Computed values

ordered W0.5Mo0.5Te2 in P-3m1 (biaxially strained by -1% in the (0001) plane) was studied in rev-vdW-DF2, where its strain normal to the (0001) plane equals 0.500 %.

Within PBEsol, Zn3GeO4 in Cm (at 6 GPa) is found to have a lattice constant b of 5.355 Å, a density of 5.772 g/cm³ and a change in volume of -5.981 %.

Sn2Ni3Mn3 in Pm ([100] axis strained uniaxially by -2.4%) was studied in MACE-MPA-0 (machine-learned potential), where its energy relative to the unstrained cell equals 3.809 meV/atom and its uniaxial stress, positive in tension equals -3.718 GPa.

Within PBE, Zr2PbSrO6 in Pmm2 (at 2.5 GPa) (remark: doubtful) is found to have a mean electron mass of 1.22 m_e.

GaAuBr4 in C2/m was studied in PBE+D3(BJ), where its mean electron mass equals 0.50 m_e.

Within rigid-ion Morse (force field), Ti2SrBaO6 in P4/mmm ([100] axis strained uniaxially by -1.2%) is found to have an energy relative to the unstrained cell of 1.402 meV/atom and a uniaxial stress, positive in tension of -3.040 GPa.

Within PET-OMAD-S+D3(BJ) (machine-learned potential), RbCdSb in P4/nmm (+2.4% biaxial strain in the (001) plane) (remark: without LO-TO splitting) is found to have a top optical phonon of 142 cm-1.

An ultrathin sheet of TaSnTiSe6 was studied in r²SCAN, where its calculated band gap equals 0.0 eV.

Within PBEsol, Ti3Hf2C2N3 in Cm (-4.5% biaxial strain in the (010) plane) is found to have a longest distance from N to its first shell of neighbours of 2.213 Å and a strain normal to the (010) plane of 2.816 %.

Within PBE, SnNi2Co3Sr in P63/mmc is found to have a lattice constant a of 4.922 Å and a lattice constant c of 20.24 Å.

Within PBEsol, NbRbO3 in Pm (cell parameters taken from KNbO3) (remark: doubtful: the cells may differ in a second way, such as a distortion that only some of them made, so their differences needn't come from the stated change) is found to have a mean distance to the nearest neighbour of 2.099 Å and a mean distance from the Rb site to its 12 nearest neighbours of 2.829 Å.

Within PET-OMat-S (machine-learned potential), Ga2In2SeTe3 in Fmm2 is found to have an energy of formation of -0.4 eV/atom.

Within r²SCAN, WNbTaC3 in P3m1 (remark: doubtful: the k-mesh, or the interpolation on it, may be too coarse) is found to have a density of states within about 0.2 eV of the Fermi level of 0.393 states/eV per atom.

SnCd2Pb2S5 in R3m was studied in TPSS (remark: doubtful), where its mean electron mass equals 0.17 m_e.

ordered Ta0.5Nb0.5N in P-3m1 (ordering with P-3m1 symmetry, 12% of pairs unlike) was studied in PBEsol, where its density of states within about 0.4 eV of the Fermi level equals 0.187 states/eV per atom and its energy relative to the P-3m1 order with 25% unlike pairs equals 1.424 meV/atom.

Within SevenNet-0 (machine-learned potential), TaZrC in R3m is found to have an energy of formation of -0.6 eV/atom.

Cs-I (under biaxial strain of +3% in the (111) plane, other dimensions fixed) was studied in PBEsol, where its mean distance to the nearest neighbour equals 5.201 Å, its shortest distance from Cs to its first shell of neighbours equals 5.201 Å and its longest distance from Cs to its first shell of neighbours equals 5.340 Å.

When KLuS2 (R-3m) at ambient pressure is measured, the volume is 24.61 Å³/atom (301 K, diffraction). Within PBE, KLuS2 in R-3m (at 0.5 GPa) is found to have a volume of 25 Å³/atom.

Within MACE-MPA-0 (machine-learned potential), InGaS3 in R-3 is found to have a volume of 21 Å³/atom.

Experimentally, HfSiO4 (I41/amd) has a volume of 10.73 Å³/atom (diffraction). Within rev-vdW-DF2, HfSiO4 in F-43m is found to have a volume of 23 Å³/atom.

PX-phase TiPbO3 ([110] axis strained uniaxially by +1%) was studied in optB88-vdW (remark: doubtful), where its hole mass (harmonic mean over directions) equals 1.387 m_e.

An ultrathin sheet of GeBiSbTe4 was studied in HSE06@PBE, where its calculated band gap equals 0.7 eV.

Within PBEsol, Li2Na2SSe in R3m is found to have a calculated band gap of 2.6 eV.

Within r²SCAN, a sheet of Sb2SeTe2 (+2.25% biaxial strain in its plane) is found to have a mean electron mass of 0.12 m_e.